DFT results

rock-salt TaC in Fm-3m; BLYP; isotropic shear modulus: 200 GPa; isotropic Young's modulus: 490 GPa; isotropic Poisson's ratio: 0.227; elastic constant C11: 641 GPa; elastic constant C12: 128 GPa; elastic constant C13: 128 GPa [measured: shear modulus = 221 GPa, Young's modulus = 537 GPa (room-temperature experiment of Brown et al. 1966), Poisson's ratio = 0.24 (298 K), C11 = 550 GPa (B1, single crystal, neutron data), C12 = 150 GPa (B1, single crystal, neutron data)]
corundum-type Mg4Ta2O9 in P-3c1; HSE06; lattice constant a: 5.155 Å; lattice constant c: 14.029 Å [measured: a = 5.165, c = 14.046 Å (diffraction)]
orthorhombic Ba2BiInS5 in Cmc21, structure relaxed with r2SCAN+rVV10; DD-RSH-CAM with spin-orbit coupling; theoretical band gap: 2.4 eV [measured: band gap = 1.55 eV]
fluorite-type AuIn2; revTPSS; volume: 23 Å³ per atom [measured: volume = 22.91 Å³/atom (diffraction)]
karrooite (magnesium dititanate); revPBE; bulk modulus: 152 GPa [measured: bulk modulus = 158 GPa (karrooite (pseudobrookite type), disordered cations, K' fixed at 4, high-pressure X-ray diffraction)]
diamond cubic silicon; BLYP; electronic permittivity: 12.6 [measured: electronic permittivity = 11.83 (at 3542 nm, at 0.35 eV, below the gap)]
orthorhombic potassium cyanide in Pmmn; r²SCAN; bulk modulus: 18 GPa [measured: KCN (NaCl type, Fm-3m): bulk modulus = 14.3 GPa]
sursassite Mn2Al3Si3O11(OH)3; HSEsol; elastic constant C33: 296 GPa; elastic constant C44: 69.6 GPa; elastic constant C66: 94.6 GPa